Calculated properties

Formula & Symmetry & System & Method & Result & observed \\
\hline
NiAl2 & I4/mmm & - & r2SCAN & mean atomic volume 14.9 Å^3/atom & - \\
orthorhombic BaSeO$_4$ (barium selenate) & No. 62 & - & HSE06+D3 & enthalpy of formation -1.85 eV per atom & formation enthalpy = -1145 kJ/mol, or -1.978 eV/atom (orthorhombic) \\
orthorhombic Co$_2$Mn$_3$O$_8$ & No. 31 & - & r2SCAN, with HSE06's ε∞ & wavenumber of the highest vibrational mode at the Brillouin zone center with TO–LO splitting 719 cm⁻¹ & - \\
monoclinic Cu$_2$ZnSiTe$_2$S$_2$ & No. 5 & - & AMSET without the carriers' screening of phonons (r2SCAN's bands fitted to HSE06's, with spin-orbit coupling) & relative contribution of polar optical phonons to electron scattering in the pure crystal at 300 K 91 %; AMSET n-type PF_best/PF_worst at 300 K and the optimal doping for the best axis 1.1; AMSET power factor at 300 K and optimal electron doping along the most favourable axis 12.1 μW/(cm K²); electron conductivity σ$_n$ at 300 K (10¹⁹ electrons/cm³, AMSET) 302 S/cm; AMSET-calculated mobility at 300 K for an electron concentration of 10¹⁹ cm⁻³ 189 cm2/V·s & - \\
orthorhombic CsLaZnTe$_3$ & No. 63 & - & G0W0 with spin-orbit coupling & calculated E$_g$ 2.51 eV & band gap = 2.12 eV (orthorhombic, approximate) \\
ZnGeAsP & I212121 & - & r2SCAN & r2SCAN electronic dielectric constant 11.81 & - \\
orthorhombic Pb$_3$TiO$_5$ & No. 25 & - & r2SCAN+rVV10 & enthalpy of formation -2.00 eV per atom & - \\
rhombohedral Fe$_3$CoGa & No. 166 & - & Meep, on r2SCAN & wire-grid PER at 248 nm 22.2 dB; wire-grid polarizer transmittance at 248 nm 44 % & - \\
monoclinic Ba$_2$LaTaO$_6$ & No. 12 & - & r2SCAN & calculated density 7.08 g/cm³; decomposition energy ΔE$_d$ (compound minus competing phases) -33 meV per atom; cohesive energy 6.66 eV per atom & - \\
Cu2ZnSiSe2S2 & P1 & (101) surface & r2SCAN & surface energy γ 0.49 J m-2 & - \\
monazite-type calcium sulfate & - & - & r2SCAN & mean atomic volume 11.9 Å^3/atom & CaSO4 (Cmcm): volume = 12.63 Å³/atom (diffraction) \\
tetragonal GeS$_2$ (germanium disulfide) & No. 122 & - & HSE06 & valence band complexity factor N$_v$*K* from HSE06 1.0; smallest principal hole effective mass (HSE06) 0.72 m₀; largest principal hole effective mass (HSE06) 1.21 m₀; smallest HSE06 direct gap between the top two valence bands near the band edge 0.27 eV; assured valence-band Fermi surface complexity factor N$_v$*K* from HSE06 0.9; assured hole density-of-states effective mass (HSE06) 0.89 m₀ & - \\
orthorhombic CsMoO$_2$F$_3$ & No. 74 & - & HSE06 & calculated E$_g$ 5.28 eV & - \\
tetragonal Ti$_3$Te$_2$ & No. 139 & - & r2SCAN+D4 & max. atomic moment 0.95 μB; net magnetization 0.00 T; magnitude of the spin polarisation P at the Fermi energy 0.00 %; FM stabilisation energy against the most favourable competing order -48 meV per magnetic atom & - \\
rhombohedral ZnInAsTe & No. 160 & - & HSE06+D3 & calculated smallest direct band-gap energy E$_g$,dir 1.15 eV; calculated density 5.78 g/cm³; decomposition energy ΔE$_d$ (compound minus competing phases) 15 meV per atom & - \\
rhombohedral Ti$_8$C$_4$N & No. 166 & - & linear response in r2SCAN & electron-phonon interaction constant λ 0.26 & - \\